crystal  symmetry  system  theory  result  experiment
TlAsTe2  R3m, No. 160  -  r²SCAN  lattice constant a 4.207 Å; lattice constant c 24.48 Å  -
BaLa2Co  R3m, No. 160  ruthenium incorporated on the cobalt sublattice (RuCo), 1 out of 7  r²SCAN  lattice constant a 4.163 Å; lattice constant c 30.01 Å; mean distance from the doped site to its 6 nearest neighbours 2.828 Å; change in volume per atom 0.749 %  -
pyroxene-type BiGaO3  -  cadmium incorporated on the bismuth sublattice (CdBi), 1 out of 8  r²SCAN  lattice constant a 5.410 Å; lattice constant b 5.136 Å; lattice constant c 9.894 Å; mean distance from the doped site to its 4 nearest neighbours 2.280 Å; change in volume per atom -1.253 %  -
Al4PAs3  I-42m, No. 121  -  r²SCAN  lattice constant a 5.627 Å; lattice constant c 11.25 Å  -
rock-salt ScSe  Fm-3m, No. 225  lanthanum incorporated on the scandium sublattice (LaSc), 1 out of 16  r²SCAN  lattice constant a 5.511 Å; mean distance from the doped site to its 6 nearest neighbours 2.894 Å; change in volume per atom 2.759 %  -
BaTiO3  C2/m  -  HSE  lattice constant a 14.08 Å; lattice constant b 3.837 Å; lattice constant c 6.688 Å; density 4.689 g/cm³; mean distance to the nearest neighbour 1.991 Å; β of the conventional cell 113.9 °  BaTiO3 (P4mm): density 6 g/cm³ (300 K)
Rh3Cu4  I4/mmm, No. 139  -  r²SCAN  lattice constant a 2.680 Å; lattice constant c 24.45 Å; density 10.64 g/cm³; mean distance to the nearest neighbour 2.543 Å; mean distance from Cu to its 12 nearest neighbours 2.593 Å  -
Zr3Ti3V4Si6  Amm2, No. 38  -  r²SCAN  lattice constant a 5.044 Å; lattice constant b 13.00 Å; lattice constant c 7.495 Å  -
Y5NiSe4  I4/m, No. 87  bromine incorporated on the selenium sublattice (BrSe), 1 out of 12  r²SCAN  lattice constant a 9.102 Å; lattice constant c 5.792 Å; mean distance from the doped site to its 6 nearest neighbours 3.036 Å; change in volume per atom 0.514 %  -
CrWCN  P3m1, No. 156  -  r²SCAN  lattice constant a 2.816 Å; lattice constant c 5.404 Å  -
Ba2CN2BrI  Cm, No. 8  -  HSE  lattice constant a 10.27 Å; lattice constant b 4.683 Å; lattice constant c 8.676 Å  -
Ti2TaB6  P6/mmm  Ga substituting for B, 1 in 18  r²SCAN  lattice constant a 5.377 Å; lattice constant c 3.279 Å; mean distance from the doped site to its 3 nearest neighbours 1.965 Å; change in volume per atom 4.579 %  -
Cs2MnSnTe4  P-1, No. 2  iron incorporated on the manganese sublattice (FeMn), 1 out of 4  r²SCAN  lattice constant a 6.823 Å; lattice constant b 8.412 Å; lattice constant c 13.62 Å; mean distance from the doped site to its 4 nearest neighbours 2.691 Å; change in volume per atom -0.308 %  -
YCuSe2  P21/c, No. 14  zirconium incorporated on the yttrium sublattice (ZrY), 1 out of 8  HSE  lattice constant a 6.638 Å; lattice constant b 7.267 Å; lattice constant c 7.005 Å; mean distance from the doped site to its 11 nearest neighbours 3.056 Å; change in volume per atom -1.050 %  -
LaThPt4Si4  C2/m, No. 12  arsenic incorporated on the silicon sublattice (AsSi) (site 2 of 2), 1 out of 12  r²SCAN  lattice constant a 6.232 Å; lattice constant b 9.774 Å; lattice constant c 6.120 Å; mean distance from the doped site to its 5 nearest neighbours 2.871 Å; change in volume per atom 2.758 %  -
CsNaTlBi  R3m, No. 160  -  HSE  lattice constant a 5.326 Å; lattice constant c 20.49 Å; density 5.633 g/cm³; mean distance to the nearest neighbour 3.371 Å; mean distance from Bi to its 6 nearest neighbours 3.246 Å  -
LaZrN2  R-3m, No. 166  phosphorus incorporated on the nitrogen sublattice (PN), 1 out of 14  r²SCAN  lattice constant a 3.430 Å; lattice constant c 17.86 Å; mean distance from the doped site to its 3 nearest neighbours 2.562 Å; change in volume per atom 3.724 %  -
SiSn  P3m1, No. 156  phosphorus incorporated on the tin sublattice (PSn) (site 1 of 4), 1 out of 16  r²SCAN  lattice constant a 4.234 Å; lattice constant c 13.73 Å; mean distance from the doped site to its 4 nearest neighbours 2.403 Å; change in volume per atom -1.871 %  -
Pt8In15Fe  F-43m, No. 216  -  r²SCAN  lattice constant a 12.75 Å  -
Zr3InB  Pm-3m  C substituting for B, 12.5% C  r²SCAN  lattice constant a 4.646 Å; mean distance from the doped site to its 6 nearest neighbours 2.295 Å; change in volume per atom -0.734 %  -
B2 PdCu  Pm-3m  Al substituting for Pd, 1 in 16  GGA-PBEsol  lattice constant a 2.959 Å; mean distance from the doped site to its 8 nearest neighbours 2.553 Å; change in volume per atom -0.303 %  -
Na2BSO4F3  P-1, No. 2  nitrogen incorporated on the oxygen sublattice (NO) (site 2 of 4), doped with 12.5% nitrogen  HSE  lattice constant a 6.717 Å; lattice constant b 6.667 Å; lattice constant c 6.733 Å; mean distance from the doped site to its nearest neighbour 1.537 Å; change in volume per atom 1.150 %  -
TiCuAl4  I4/mmm, No. 139  silver incorporated on the copper sublattice (AgCu), 1 out of 4  GGA-PBEsol  lattice constant a 6.350 Å; lattice constant c 5.522 Å; mean distance from the doped site to its 10 nearest neighbours 2.714 Å; change in volume per atom 1.787 %  -
CsTaP2O8  C2/m, No. 12  -  HSE  lattice constant a 8.862 Å; lattice constant b 5.225 Å; lattice constant c 9.009 Å; density 4.013 g/cm³; mean distance to the nearest neighbour 1.694 Å; β of the conventional cell 92.16 °  -
VGe2  P6222, No. 180  -  r²SCAN  lattice constant a 4.778 Å; lattice constant c 6.563 Å; density 7.534 g/cm³; mean distance to the nearest neighbour 2.584 Å; mean distance from Ge to its 10 nearest neighbours 2.689 Å  a = 4.806, c = 6.634 Å (C40 (CrSi2 type), metastable, synthesized at high pressure, X-ray powder diffraction)
Pu4As3P  Pm-3m, No. 221  antimony incorporated on the phosphorus sublattice (SbP), 1 out of 4  GGA-PBEsol  lattice constant a 5.753 Å; mean distance from the doped site to its 6 nearest neighbours 3.009 Å; change in volume per atom 1.829 %  -
Cs2AgAuTe2  P-6m2, No. 187  -  r²SCAN  lattice constant a 4.794 Å; lattice constant c 11.26 Å; density 6.118 g/cm³; mean distance to the nearest neighbour 3.160 Å; shortest distance between two atoms 2.768 Å  -
ZnS  P3m1, No. 156  silicon incorporated on the sulfur sublattice (SiS) (site 6 of 8), 1 out of 24  r²SCAN  lattice constant a 3.802 Å; lattice constant c 25.16 Å; mean distance from the doped site to its 4 nearest neighbours 2.426 Å; change in volume per atom 0.748 %  -
Ti2Si2MoC5  R3m, No. 160  -  r²SCAN  lattice constant a 3.180 Å; lattice constant c 40.88 Å  -
TiAl2  P2/m, No. 10  -  r²SCAN  lattice constant a 3.909 Å; lattice constant b 3.992 Å; lattice constant c 6.344 Å; density 3.590 g/cm³; mean distance to the nearest neighbour 2.720 Å; mean distance from Ti to its 12 nearest neighbours 2.821 Å  TiAl2 (I41/amd): density 3.512 g/cm³ (X-ray density)
TiCu2Al  Fm-3m, No. 225  -  r²SCAN  lattice constant a 5.980 Å  a = 6.024 Å (diffraction)
LaAuPH  P3m1  -  r²SCAN  lattice constant a 4.242 Å; lattice constant c 4.562 Å; density 8.591 g/cm³; mean distance to the nearest neighbour 2.150 Å; mean distance from P to its 3 nearest neighbours 2.515 Å  -